zinc(II) sulfide in P3m1 by SG4 -> average electron effective mass 0.16 mₑ [expt.: ZnS (F-43m): electron mass = 0.2 m_e (infrared cyclotron resonance in pulsed fields)]
CB4Cl6O in R3m, strained +4.5% in shear between [0001] and [11-20] by r2SCAN (remark: doubtful: the result may have an error that comes from the set-up or the analysis) -> average electron effective mass 3.07 mₑ
GaBr2I in C2/m, at 4 GPa by rev-vdW-DF2 -> average electron effective mass 0.37 mₑ
ordered MoTe1.75Se0.25 in Cm, under biaxial strain of -3.6% in the (100) plane by LDA (remark: doubtful) -> average electron effective mass 0.43 mₑ
K2NiF4-type dicalcium germanate in I4/mmm, under biaxial strain of -0.75% in the (100) plane by LDA -> average electron effective mass 0.44 mₑ
PbCdSe2 in P3m1 by r2SCAN -> average electron effective mass 0.25 mₑ
Ge4Sb2S7 in R-3m by r2SCAN+rVV10 -> average electron effective mass 0.24 mₑ
BeCdHgSe3 in P3m1 by LDA (remark: doubtful: the gap is so narrow that the bands may be inverted) -> average electron effective mass 0.04 mₑ